r²SCAN gives a (1 1 1)-oriented surface of L21 AlTiZr2 a surface energy of 1.93 J m-2.
r2SCAN+rVV10 gives Au2BeSiSe4 [I-4] a magnetic moment of 0.00 μB per atom.
an optimally tuned hybrid with spin-orbit coupling gives NbInO3 [C2/m] a theoretical VBM–CBM gap of 3.14 eV.
In experiments on the (110) surface of AlSb (F-43m), the ionisation energy is 5.22 eV ((110) face). band alignment in G0W0 (on r2SCAN's bands) gives the (110) surface of AlSb [F-43m] an IP (G0W0, most stable surface) of 5.70 eV.
the study of doping limits (r2SCAN, against HSE06's band edges) predicts that Zn2MgTe3 [Cc] has a depth of the n-type pinning level below the bottom of the conduction band of 0.37 eV and a p-type pinning level E_pin − E_VBM of -0.22 eV.
r2SCAN+rVV10 predicts that IrGa15Bi8P8 [C2] has a magnetic moment of 0.00 μB per atom.
r²SCAN gives gallium tantalate [C2/m] a position of the hole polaron level relative to the valence band edge of 2.07 eV and a hole self-trapping energy of 0.723 eV.
r²SCAN gives Mg32Bi15AsO72 [P3] a formation energy of -2.05 eV/atom.
r²SCAN predicts that VLiP2Se6 [C2] has a ρ of 4.13 g/cm^3, a ΔE vs. competing phases of -23 meV per atom and a cohesive energy of 3.42 eV/atom.
r²SCAN predicts that InNi6As [P4/mmm] has a modulus of elasticity in shear of 74 GPa and a Young's modulus E of 197 GPa.
Measurements on TaC (phase not stated) find a mean surface energy of 1.29 J/m² (1373 K). r²SCAN gives a (10-10)-oriented surface of WC-type tantalum monocarbide [P-6m2] a surface energy of 1.44 J m-2.
In the lab, CaSeO4 (I41/a) shows a density of 3.93 g/cm³ (tetragonal). optB86b-vdW gives scheelite-type calcium selenate a ρ of 4.07 g/cm^3 and a ΔE vs. competing phases of -68 meV per atom.